Calculated properties

compound	space group	case	observed	theory	remark	result
CeCo₃B₂	P6/mmm	-	Debye temperature = 505 K (calorimetric, T^3 term of low-temperature specific heat)	revTPSS	-	longitudinal speed of sound 6.81 km/s; transverse speed of sound 3.84 km/s; Debye temperature 575 K
CrOCl	Pmmn	-	a = 3.179 Å (on the paper's own axes)	RPBE	it relaxed far from the starting structure	lattice constant a 3.246 Å; lattice constant b 3.923 Å; lattice constant c 9.358 Å
Tl₄PbTe₃	I4/mcm	-	a = 8.84, c = 13.06 Å (tetragonal)	DFT-PBEsol	-	lattice constant a 8.754 Å; lattice constant c 13.043 Å
LuRh₂ Laves phase	-	-	-	BLYP	-	net moment 0.00 μB/atom
chromium(II) orthosilicate	Fddd	-	volume = 10.89 Å³/atom (diffraction)	r2SCAN+U, at 300 K with vibrations	-	volume 11.1 Å³/atom
orthorhombic aluminum tungstate	-	-	-	hybrid DFT (HSE06)	-	elastic constant C33 149 GPa; elastic constant C44 53.5 GPa; elastic constant C66 38.6 GPa
BaMn₂P₂	I4/mmm	-	volume = 21.29 Å³/atom (diffraction)	rev-vdW-DF2	-	volume 18.2 Å³/atom
tetrapotassium hexaniobate	Pna2₁	geometry optimized with r2SCAN	band gap = 3.3 eV	r2SCAN0	-	calculated least direct gap 5.40 eV
scheelite-type BaWO4	I41/a	-	-	DFT-PBEsol	-	calculated band gap 4.70 eV
β-lithium gallate	-	-	band gap = 5.6 eV (powder, optical band gap)	rVV10	-	calculated band gap 2.95 eV
zinc-blende ZnSe	-	-	highest zone-centre phonon = 205 cm⁻¹ (zinc blende, powder, 300 K, Raman scattering)	RPBE	without LO-TO splitting	top optical phonon 184 cm-1
CsBi₃Se₅	Pnma	-	a = 22.74, b = 4.171, c = 12.472 Å (293 K, diffraction, on the paper's own axes)	DFT-PBEsol	-	lattice constant a 22.572 Å; lattice constant b 4.140 Å; lattice constant c 12.358 Å
alunite (KAl₃(SO₄)₂(OH)₆)	-	-	-	revPBE+D3	-	longitudinal speed of sound 6.85 km/s; transverse speed of sound 4.32 km/s; Debye temperature 657 K
cubic ruthenium diselenide	-	-	-	revTPSS	-	calculated least direct gap 0.53 eV
CsCl-type thallium bromide	-	-	smallest direct gap = 3.02 eV (CsCl structure, 4.2 K, X6+ to X6-)	hybrid DFT (HSE06)	-	calculated least direct gap 2.67 eV
η-AuSn₄	Ccce	-	a = 6.547, b = 11.757, c = 6.496 Å (X-ray diffraction, on the paper's own axes)	DFT (r2SCAN)	-	lattice constant a 6.550 Å; lattice constant b 11.928 Å; lattice constant c 6.540 Å
cubic nickel oxide	-	-	shear modulus = 90.77 GPa (single crystal, 298 K), Young's modulus = 231.9 GPa (single crystal, 298 K), Poisson's ratio = 0.28 (single crystal, 298 K), C11 = 344.6 GPa (bunsenite, single crystal, 298 K), C12 = 125 GPa	rVV10	-	isotropic shear modulus 76.9 GPa; isotropic Young's modulus 204 GPa; isotropic Poisson's ratio 0.324; elastic constant C11 337 GPa; elastic constant C12 120 GPa; elastic constant C13 120 GPa
B2 YIr	-	-	formation enthalpy = -132 kJ/mol (powder, direct synthesis calorimetry at 1473 K)	DFT-PBE	-	energy of formation -0.79 eV/atom
zircon (ZrSiO₄)	-	-	refractive index = 1.923 (zircon, at 589 nm, approximate), size of the birefringence = 0.062 (zircon, single crystal)	RPBE	of the electrons alone, at long wavelengths	refractive index 2.04; birefringence 0.0662
wulfenite (lead molybdate)	I4₁/a	geometry optimized with r2SCAN	-	G0W0@PBE	-	calculated band gap 4.30 eV
hexagonal P4O10	R3c	-	formation enthalpy = -2984 kJ/mol (hexagonal, 298.15 K, relative to white P)	LAK	-	energy of formation -2.06 eV/atom
LaNi12B6	Cmc21	-	-	r2SCANh	-	spin moment of Ni 0.09 μB
thallium vanadium sulfide	I4̄3m	-	a = 7.51 Å	AM05	-	lattice constant a 7.526 Å
La4FeSb2S10	Pbcm	-	a = 15.066, b = 7.59, c = 13.341 Å (293 K, diffraction, on the paper's own axes)	hybrid DFT (HSE06)	-	lattice constant a 15.040 Å; lattice constant b 7.639 Å; lattice constant c 13.383 Å
hexagonal Sc₃In	P6₃/mmc	-	volume = 23.13 Å³/atom (diffraction)	revPBE	-	volume 23.9 Å³/atom
cubic rubidium borohydride	F4̄3m	-	RbBH4 (Fm-3m): bulk modulus = 14.5 GPa	vdW-DF-cx	-	bulk modulus 13 GPa
RbSc(SeO₃)₂	P6₃mc	-	volume = 16.57 Å³/atom (298 K, diffraction)	r2SCAN0	-	volume 16.6 Å³/atom
Ga₄SnSe₇	Pc	-	volume = 26.25 Å³/atom (293 K, diffraction)	r2SCANh	-	volume 27.0 Å³/atom
L12 CoPt₃	-	-	saturation moment per atom = 0.7 μB	r2SCANh	-	net moment 0.82 μB/atom
tetragonal sodium thiophosphate	-	-	highest zone-centre phonon = 570 cm⁻¹ (powder, 100 K, Raman)	RPBE	without LO-TO splitting	top optical phonon 533 cm-1
thallium bismuth sulfide	R3̄m	-	-	r2SCAN-L	-	energy of formation -0.52 eV/atom
B20 PdGa	-	-	a = 4.89 Å (powder X-ray diffraction)	r2SCAN-L	-	lattice constant a 4.949 Å